Computed values

Task: estimate the TASK result for wurtzite ZnO (P63mc) (-1.5% biaxial strain in the (10-10) plane).
Answer: calculated direct band gap 2.121 eV
As measured, unstrained ZnO (P63mc) has a band gap of 3.28 eV (powder, 300 K, photoluminescence).

Task: estimate the DFT (r2SCAN) result for NaGaAs (C2/m) (-3% biaxial strain in the (001) plane, other dimensions held).
Answer: calculated direct band gap 1.051 eV

Q: What does hybrid DFT (HSE06) give for orthorhombic ordered Ga0.5Al0.5As0.5Sb0.5 (No. 25)?
A: The calculated direct band gap is 1.014 eV.

Task: estimate the DD-PBE0 result for wolframite-type InVO4 (P2/c).
Answer: calculated direct band gap 3.007 eV

Q: What does hybrid DFT (HSE06) give for monoclinic RbNaMgO2 (No. 15) (ε_biax = -1.5% in the (001) plane)?
A: The calculated direct band gap is 4.316 eV, the E_strained − E_unstrained is 2.375 meV atom⁻¹ and the average in-plane stress (σxx + σyy)/2 (tensile > 0) is -1.522 GPa.

Task: estimate the WC result for rhombohedral CsLaSSe (No. 160).
Answer: calculated direct band gap 2.445 eV

Q: What does DD-r2SCANH give for triclinic CuPbAsO4 (No. 2) (ε_biax = +1.5% in the (001) plane)?
A: The calculated direct band gap is 4.202 eV.

Task: estimate the r2SCAN0 result for CaC2N2Se2 (C2/c).
Answer: calculated direct band gap 5.155 eV

Task: estimate the DFT (r2SCAN) result for rhombohedral ordered Mg0.5Hg0.5O (No. 166) (ε_[0001] = +1.2%, uniaxial).
Answer: calculated direct band gap 2.603 eV

Task: estimate the hybrid DFT (HSE06) result for RhAsSe (P213) (-0.75% biaxial strain in the (111) plane).
Answer: calculated direct band gap 1.955 eV

Task: estimate the hybrid DFT (HSE06) result for rhombohedral Al5Bi2AsSb2 (No. 160).
Answer: calculated direct band gap 0.559 eV and direction-averaged hole mass mh (harmonic mean) 0.135 m0

Q: What does SCAN+rVV10 give for rhombohedral ordered Cd0.25Zn0.75S0.75Se0.25 (No. 160) (under +3% shear between [0001] and [11-20])?
A: The calculated direct band gap is 1.630 eV.